crystal, space group, method, remark, computed band-gap energy [eV], experiment
rubidium thallium calcium chloride RbTl2CaCl5, Immm, DFT-HSE06, -, 5.0, -
calcium copper antimonide CaCuSb, P-6m2, DFT-HSE06, -, 0.0, -
BaCa2RuO5, Immm, DFT-HSE06, -, 0.0, -
PuRbH2Cl8, P-1, r2SCAN+rVV10, -, 1.1, -
europium magnesium hydride Eu6Mg7H26, C2/m, DFT-r2SCAN, -, 0.6, -
Nb6SI9, P-1, DFT-HSE06, -, 1.1, -
NaCaTmF6, P3, DFT-HSE06, 4f levels left out, 9.9, -
LaScO2Se, Cmcm, DFT-HSE06, -, 3.1, -
B20 CoGe, -, DFT-r2SCAN, -, 0.0, "band gap 0 eV (metallic, no gap)"
Sr-Ni-Cu compound SrNi2Cu3, Cmcm, DFT-r2SCAN, -, 0.0, -
C4H4B2N20, P-1, DFT-HSE06, -, 2.9, -
sodium silver bromide Na3Ag2Br5, I4/mmm, r2SCAN+rVV10, -, 1.9, -
MnPb3Br6Cl2, C2/m, DFT-HSE06, -, 3.7, -
Ho2Co7B3, P6/mmm, DFT-r2SCAN, 4f levels left out, 0.0, -
gadolinium bismuth telluride GdBiTe3, R3m, r2SCAN+rVV10, -, 1.2, -
cobalt protactinium osmium oxide Co2PaOsO8, Cmmm, DFT-HSE06, -, 1.1, -
MgNi2Fe3Sb(PO4)6, P1, DFT-HSE06, -, 1.7, -
scandium manganese rhodium germanide Sc3Mn2RhGe3, Amm2, DFT-r2SCAN, -, 0.0, -
francium manganese bromide Fr3Mn2Br8, R-3m, DFT-HSE06, -, 0.0, -
Li4P2O7, P-1, DFT-HSE06, -, 7.7, -
strontium chromium sulfide SrCr6S8, R-3, DFT-r2SCAN, -, 0.0, -
CuLaOTe, P4/nmm, GW (G₀W₀@r2SCAN), -, 2.4, band gap 2.4 eV (indirect)
bismuth sulfide Bi3S4, C2/m, r2SCAN+rVV10, -, 0.0, -
Ca3TeS2, Immm, DFT-HSE06, -, 2.4, -